Crystal & Symmetry & Case & measured & Method & Remark & Result \\
\hline
Rh₅CuAl₄ & P4/mmm, no. 123 & - & - & r2SCAN & - & basal-plane resistivity due to electron-phonon scattering at 300 K 7.569 uOhm cm; phonon-limited electrical resistivity ρc at 300 K 10.49 uOhm cm; e-ph coupling constant 0.135; average distance an electron travels between collisions at 300 K 26.05 nm \\
AgNiIn3 & P3m1 & - & - & r2SCAN & - & basal-plane resistivity due to electron-phonon scattering at 300 K 9.023 uOhm cm; phonon-limited electrical resistivity ρc at 300 K 13.96 uOhm cm; e-ph coupling constant 0.235; average distance an electron travels between collisions at 300 K 17.26 nm \\
Nb3Si2 & P4/mbm & - & - & r2SCAN & - & basal-plane resistivity due to electron-phonon scattering at 300 K 37.96 uOhm cm; phonon-limited electrical resistivity ρc at 300 K 87.18 uOhm cm; e-ph coupling constant 0.699; average distance an electron travels between collisions at 300 K 3.092 nm \\
TaMo₃ & P4/nmm, no. 129 & - & - & PBEsol & - & basal-plane resistivity due to electron-phonon scattering at 300 K 4.458 uOhm cm; phonon-limited electrical resistivity ρc at 300 K 5.314 uOhm cm; e-ph coupling constant 0.215; average distance an electron travels between collisions at 300 K 21.65 nm \\
IrNiGe & P4/nmm & - & - & r2SCAN & - & basal-plane resistivity due to electron-phonon scattering at 300 K 75.30 uOhm cm; phonon-limited electrical resistivity ρc at 300 K 57.75 uOhm cm; e-ph coupling constant 0.742; average distance an electron travels between collisions at 300 K 1.707 nm \\
Zr₅VC₂N₄ & P6̄m2, no. 187 & - & - & r2SCAN & - & basal-plane resistivity due to electron-phonon scattering at 300 K 33.78 uOhm cm; phonon-limited electrical resistivity ρc at 300 K 87.53 uOhm cm; e-ph coupling constant 0.348; average distance an electron travels between collisions at 300 K 6.607 nm \\
Mg₅Ga & R32, no. 155 & - & - & PBEsol & - & basal-plane resistivity due to electron-phonon scattering at 300 K 11.99 uOhm cm; phonon-limited electrical resistivity ρc at 300 K 9.161 uOhm cm; e-ph coupling constant 0.425; average distance an electron travels between collisions at 300 K 11.03 nm \\
Ca₃PdAg₂ & P4/mmm, no. 123 & - & - & r2SCAN & - & basal-plane resistivity due to electron-phonon scattering at 300 K 12.06 uOhm cm; phonon-limited electrical resistivity ρc at 300 K 13.34 uOhm cm; e-ph coupling constant 0.327; average distance an electron travels between collisions at 300 K 11.24 nm \\
ZrGe (zirconium monogermanide) & P6₃/mmc, no. 194 & - & ZrGe (Pnma): resistivity 61.8 μΩ cm (298 K) & r2SCAN & - & basal-plane resistivity due to electron-phonon scattering at 300 K 19.26 uOhm cm; phonon-limited electrical resistivity ρc at 300 K 14.04 uOhm cm; e-ph coupling constant 0.111; average distance an electron travels between collisions at 300 K 25.68 nm \\
La₂GaNiB₂N₂ & P4̄m2, no. 115 & - & - & r2SCAN & - & basal-plane resistivity due to electron-phonon scattering at 300 K 20.99 uOhm cm; phonon-limited electrical resistivity ρc at 300 K 65.19 uOhm cm; e-ph coupling constant 0.512; average distance an electron travels between collisions at 300 K 5.635 nm \\
Al₂B & R3̄m, no. 166 & - & - & r2SCAN & - & basal-plane resistivity due to electron-phonon scattering at 300 K 4.695 uOhm cm; phonon-limited electrical resistivity ρc at 300 K 6.429 uOhm cm; e-ph coupling constant 0.512; average distance an electron travels between collisions at 300 K 15.14 nm \\
Y₃PdAl₃Ge₂ & P6̄2m, no. 189 & - & - & r2SCAN & - & basal-plane resistivity due to electron-phonon scattering at 300 K 50.20 uOhm cm; phonon-limited electrical resistivity ρc at 300 K 68.04 uOhm cm; e-ph coupling constant 0.474; average distance an electron travels between collisions at 300 K 5.479 nm \\
Ca₂LaSc & P4mm, no. 99 & - & - & PBEsol & doubtful & basal-plane resistivity due to electron-phonon scattering at 300 K 82.84 uOhm cm; phonon-limited electrical resistivity ρc at 300 K 88.03 uOhm cm; e-ph coupling constant 0.248; average distance an electron travels between collisions at 300 K 4.055 nm \\
BaAuAl₆ & P4/mmm, no. 123 & - & - & r2SCAN & - & basal-plane resistivity due to electron-phonon scattering at 300 K 13.71 uOhm cm; phonon-limited electrical resistivity ρc at 300 K 27.08 uOhm cm; e-ph coupling constant 0.265; average distance an electron travels between collisions at 300 K 14.99 nm \\
Mo₄C₃ & R3m, no. 160 & - & - & r2SCAN & - & basal-plane resistivity due to electron-phonon scattering at 300 K 38.88 uOhm cm; phonon-limited electrical resistivity ρc at 300 K 173.2 uOhm cm; e-ph coupling constant 0.742; average distance an electron travels between collisions at 300 K 2.453 nm \\
Zr₆CSb & R3̄, no. 148 & - & - & r2SCAN & - & basal-plane resistivity due to electron-phonon scattering at 300 K 67.06 uOhm cm; phonon-limited electrical resistivity ρc at 300 K 56.91 uOhm cm; e-ph coupling constant 0.276; average distance an electron travels between collisions at 300 K 5.203 nm \\
Sr₂Al₃Ge & R3̄m, no. 166 & - & - & r2SCAN & - & basal-plane resistivity due to electron-phonon scattering at 300 K 28.05 uOhm cm; phonon-limited electrical resistivity ρc at 300 K 37.13 uOhm cm; average distance an electron travels between collisions at 300 K 6.530 nm \\
BaPt₂Al₂ & I4/mmm, no. 139 & in the unit cell of BaPt₂Zn₂ & - & PBEsol & - & basal-plane resistivity due to electron-phonon scattering at 300 K 15.51 uOhm cm; phonon-limited electrical resistivity ρc at 300 K 29.38 uOhm cm; e-ph coupling constant 0.456; average distance an electron travels between collisions at 300 K 6.823 nm \\
MoTaC₂ & P6₃/mmc, no. 194 & in the unit cell of MoVC₂ & - & r2SCAN & - & basal-plane resistivity due to electron-phonon scattering at 300 K 22.24 uOhm cm; phonon-limited electrical resistivity ρc at 300 K 52.73 uOhm cm; e-ph coupling constant 0.699; average distance an electron travels between collisions at 300 K 3.494 nm \\
TiPd₄ & I4/m, no. 87 & in the unit cell of TiCu₄ & - & r2SCAN & - & basal-plane resistivity due to electron-phonon scattering at 300 K 35.88 uOhm cm; phonon-limited electrical resistivity ρc at 300 K 33.89 uOhm cm; e-ph coupling constant 0.318; average distance an electron travels between collisions at 300 K 4.886 nm \\
Ta₃RuN₄ & P3̄m1, no. 164 & in the unit cell of Mo₃RuN₄ & - & PBEsol & - & basal-plane resistivity due to electron-phonon scattering at 300 K 35.54 uOhm cm; phonon-limited electrical resistivity ρc at 300 K 176.4 uOhm cm; e-ph coupling constant 0.916; average distance an electron travels between collisions at 300 K 3.838 nm \\
Mg₂RhAu₄ & I4/mmm, no. 139 & - & - & r2SCAN & - & basal-plane resistivity due to electron-phonon scattering at 300 K 10.97 uOhm cm; phonon-limited electrical resistivity ρc at 300 K 19.97 uOhm cm; e-ph coupling constant 0.232; average distance an electron travels between collisions at 300 K 13.19 nm \\
TaTiC₂ & P4/mmm, no. 123 & - & - & r2SCAN & - & basal-plane resistivity due to electron-phonon scattering at 300 K 15.32 uOhm cm; phonon-limited electrical resistivity ρc at 300 K 14.42 uOhm cm; e-ph coupling constant 0.520; average distance an electron travels between collisions at 300 K 6.543 nm \\
V₂CGe MAX phase & - & at 6 GPa & V2CGe (P63/mmc) at ambient pressure: resistivity 36 μΩ cm (300 K), resistivity 21 μΩ cm (295 K) & PBEsol & - & basal-plane resistivity due to electron-phonon scattering at 300 K 19.36 uOhm cm; phonon-limited electrical resistivity ρc at 300 K 25.20 uOhm cm; e-ph coupling constant 0.427; average distance an electron travels between collisions at 300 K 5.247 nm \\